1. Al6TaTi (Cmmm, No. 65): EAM (force field) lowest q = 0 optical phonon frequency ν_opt (minus sign if imaginary) -52.77 cm⁻¹
2. Al2SeS (P-6m2, No. 187), under biaxial strain of -2.25% in the (0001) plane: PET-OMAD-S+D3(BJ) (machine-learned potential) strain energy per atom 8.630 meV/atom, mean in-plane normal stress in the tension-positive convention -2.959 GPa
3. Co7Fe3Mn2 (Fmmm, No. 69): PBEsol (remark: doubtful) magnetization M 0.70 μ_B/atom
4. Zr2CN (C2/m, No. 12): PBE volume per atom 12.6 Å³ per atom
5. HfTi2O5 (Cm, No. 8), under biaxial strain of -1.2% in the (001) plane: r2SCAN volume per atom 11.6 Å³ per atom
6. HfSe2 (Pa-3, No. 205): PBE+D3(BJ) volume per atom 23.3 Å³ per atom
7. Zr2PbBaO6 (I4mm, No. 107), under biaxial strain of +1.6% in the (001) plane: PBEsol CBM effective mass 0.58 m0
8. GaAuLi2 (F-43m, No. 216), pressurized to 5 GPa: PET-OMAD-S (machine-learned potential) lowest q = 0 optical phonon frequency ν_opt (minus sign if imaginary) 156.4 cm⁻¹
9. AlCdNi6C2 (P4/mmm, No. 123): PBE near-Fermi-level density of states (DOS, window half-width ≈ 0.2 eV) 0.551 states/eV per atom
10. GaSb: LAK calculated energy band gap 0.18 eV [experiment: band gap 0.7 eV (cubic, 300 K)]
11. AgW4Ta3 (Pm, No. 6): SevenNet-0 (machine-learned potential) lowest q = 0 optical phonon frequency ν_opt (minus sign if imaginary) 37.77 cm⁻¹
12. MoW4Nb3 (Cmm2, No. 35), under biaxial strain of +1% in the (001) plane: PBE a-axis lattice constant 3.244 angstrom, unit-cell parameter b 4.591 angstrom, c 18.18 angstrom, theoretical density 13.61 g cm⁻³, average nearest-neighbor distance 2.756 angstrom, shortest bond length from W to its first coordination sphere 2.718 angstrom
13. MoWSe4 (Pmma, No. 51), under biaxial strain of +2% in the (100) plane: LDA calculated smallest direct gap 1.139 eV [experiment: unstrained MoWSe4 (alloy, P63/mmc): smallest direct gap 1.6 eV (80 K, reflectance)]
14. Nb3WC4 (Pm-3m): LDA calculated energy band gap 0.00 eV
15. TiO2 (P6222, No. 180), under biaxial strain of -1% in the (10-10) plane: optB88-vdW CBM effective mass 1.22 m0 [experiment: unstrained TiO2 (anatase, I41/amd): electron mass 1 m_e (approximate)]
16. hexagonal CdSe: PW91 calculated energy band gap 0.51 eV [experiment: band gap 1.74 eV (α, 298 K)]